We ran LDA on a two-dimensional (2D) nanosheet of Sb2Te3 in R-3m, rhombohedral (1 monolayer) and found that its electron affinity is 4.23 eV.
When the (100) face of Ni2LuB2C in I4/mmm, tetragonal (6.9 Å thick) is calculated with r2SCAN, the density of states within about 0.2 eV of the Fermi level is 0.460 states/eV per atom.
We ran r2SCAN on a sheet of HfTiSiGeTe8 and found that its formation energy is -0.44 eV per atom.
We ran PBE+D3(BJ) on a sheet of HfZrS3Te in Cm (1 layer) and found that its mean distance to the nearest neighbour is 2.591 Å, its height between the outermost atoms is 3.352 Å, its lattice constant a is 3.693 Å and its lattice constant b is 6.388 Å.
When SrSiN2 in P2_1/c, monoclinic is calculated with PBEsol, the volume is 13.6 Å³ per atom. In the lab, it shows a volume of 13.71 Å³/atom (150 K, diffraction).
When the (100) face of Li2GeO3 in Cmc2_1, orthorhombic (9.6 Å thick) is calculated with PBEsol, the mean distance to the nearest neighbour is 1.796 Å, the distance between the film's outermost nuclei is 7.902 Å and the shortest distance between two atoms is 1.716 Å.
We ran PBE+D3(BJ) on BiSb3Se2Te4 in Cm, monoclinic and found that its mean spacing of the layers is 9.781 Å.
When the Ta_Hf defect (site 1 of 2) in TiZrHf2O8 in Pm, monoclinic (1-in-4 replacement) is calculated with PBEsol, the net spin moment of the cell is 1 μB and the largest spin moment on one atom is 0.436 μB.
We ran TPSS on a two-dimensional (2D) nanosheet of ordered SnS0.5Se1.5 in Pc, monoclinic (2-layer) and found that its hole mass (harmonic mean over directions) is 0.389 m_e.
We ran r2SCAN on CdPbCs2Br5Cl in Pmmm, orthorhombic and found that its mean electron effective mass is 0.35 electron masses.
We ran PBE+D3(BJ) on a neutral Se interstitial in WSeS in C2/m (24-atom cell) and found that its calculated widest gap near the Fermi level is 0.611 eV and its calculated gap between filled and empty levels is 0.611 eV. As measured, WSeS (P3m1) has an optical gap of 1.84 eV (film, 1 layer, photoluminescence band centre).
We ran rev-vdW-DF2 on a neutral Te vacancy in Ni2SbTe2 in P63/mmc (30-atom cell) and found that its density of states within about 0.4 eV of the Fermi level is 0.560 states/eV per atom.
When orthorhombic FeSe2 is calculated with PBE (remark: doubtful), the lattice constant a is 4.809 Å, the lattice constant b is 5.788 Å and the lattice constant c is 3.606 Å. When it is measured, a = 4.789, b = 5.777, c = 3.579 Å (148 K, diffraction, on the paper's own axes).
When the Al_Si defect (site 4 of 4) in SnSi4C3Ge2 in Cm, monoclinic (1-in-12 replacement) is calculated with PBEsol, the substitution energy is 0.12 eV.
We ran rev-vdW-DF2 on a two-dimensional (2D) nanosheet of C in R-3m, rhombohedral (1 monolayer) and found that its cleavage energy is 0.32 J/m².
We ran HSE06@PBE on the (110) face of rutile GeO2 in P4_2/mnm, tetragonal (12.5 Å thick) and found that its electron affinity is 6.20 eV.